First-principles data

r2SCAN meta-GGA run on hexagonal InN finished: cell volume per atom = 16 Å3/atom; vs lab value: volume = 15.39 Å³/atom (diffraction)
DFT (PBEsol) run on Mo2O8PbSr (I-4) finished: electron effective mass m* = 1.67 m₀